First-principles data

hybrid DFT (HSE06) predicts that SiGe in P4122 has a calculated smallest direct gap of 0.987 eV.
SG4 gives Li2BeSnSe4 in I-4 (at 0.5 GPa) a volume of 22 Å³/atom.
DFT (r2SCAN) gives Ag2FeCuP2O8 in P-4 (+1.5% uniaxial strain along [001]) a largest local magnetic moment (spin contribution) of 3.629 μ_B, an elastic strain energy of 0.126 meV atom⁻¹ and a uniaxial tensile stress (negative in compression) of 0.182 GPa.
optB86b-vdW predicts that the barium tantalum cobalt oxide BaTaCoO6 in P312 (spins 120° spiral) has a magnetization M of 0.0 μB per atom.
HSE12s gives the yttrium ruthenium silicide YRu4Si6 in I-42m a calculated E_gap of 0.0 eV.
mTASK predicts that 2H-WSe2 (+2.25% shear strain between [1-100] and [11-20]) (remark: doubtful) has a conduction-band effective mass of 0.55 m0.
DFT-PBEsol predicts that Mg7S5Se2 in R-3m (-2.4% biaxial strain in the (0001) plane) has a conduction-band effective mass of 0.33 m0.
HSE06+D3(BJ) predicts that SbO2IF8 in P21/c has a calculated smallest direct gap of 4.965 eV.
DFT-PBEsol predicts that GaAlPAs in Pmm2 has a static ε_r of 13.
PET-MAD-S 1.6 (machine-learned potential) predicts that the cesium palladium hydride Cs2PdH6 in Fm-3m (on the lattice of Rb2PdH6) has a bulk modulus B of 28 GPa.
optB88-vdW gives intermetallic CrZn12 in Im-3 (remark: not the ground state) a D(E) averaged from about 0.4 eV below to about 0.4 eV above E_F of 0.418 states/eV per atom, a spin polarisation of the electronic states near the Fermi level of 0.27 % and a largest local magnetic moment (spin contribution) of 2.602 μ_B.
HSE12 predicts that intermetallic Zr4TiMg5 in P4/mmm (+1% biaxial strain in the (001) plane) has a D(E) averaged from about 0.2 eV below to about 0.2 eV above E_F of 0.307 states/eV per atom.
TM predicts that C15 UAl2 (+3% uniaxial strain along [001]) has a magnetization M of 0.9 μB per atom.
In the lab, SO3 (Pna21) shows a volume of 14.49 Å³/atom (diffraction). DFT (LDA) predicts that SO3 in Cmcm (remark: doubtful: it relaxed to a cell whose proportions differ from the given one's by over 8%) has a volume of 16 Å³/atom.
In experiments on unstrained MoGe2 (phase not stated), the band gap is 0 eV (metallic, no gap). TASK gives β-MoGe2 (+3% uniaxial strain along [100], other dimensions held) a calculated E_gap of 0.0 eV.
Stillinger-Weber (force field) gives Cd3Zn2Se4Te in R3m a bulk modulus B of 58 GPa.
DFT-PBEsol gives intermetallic FeCo7 in Pmmm an E_f of 0.0 eV atom⁻¹.
DFT (r2SCAN) predicts that the cobalt nickel carbide CoNiC2 in Pm has an E_f of 0.6 eV atom⁻¹.
SevenNet-l3i5 (machine-learned potential) gives the indium gallium arsenide InGaAs2 in P-4m2 (on the lattice of InGaSb2) a bulk modulus B of 18 GPa.
r2SCAN+D3(BJ)-ATM+SOC gives Ir3Se2Te4 in C2/m a D(E) averaged from about 0.2 eV below to about 0.2 eV above E_F of 0.179 states/eV per atom.
MACE-MPA-0 (machine-learned potential) predicts that intermetallic CoGa2 in Fddd has an arithmetic mean of the Voigt and Reuss shear moduli of 52.76 GPa, an E_Hill of 136.2 GPa, a Poisson's ratio ν_H in the Hill approximation of 0.291, a longitudinal acoustic velocity (polycrystalline average) of 4.783 km s⁻¹, a shear sound speed (polycrystalline) of 2.599 km s⁻¹ and an elastic Debye temperature θ_D of 357.7 K.
hybrid DFT (HSE06) gives La2VNiO6 in R-3 (remark: not the ground state) a largest local magnetic moment (spin contribution) of 1.693 μ_B.
PET-MAD-S 1.6 (machine-learned potential) gives ScMoN2 in Pmm2 a volume of 11 Å³/atom.
hybrid DFT (HSE06) predicts that Sc3Cu3SeS5 in P31m has a calculated smallest direct gap of 2.609 eV and a hole effective mass (harmonic mean over directions) of 0.780 m0.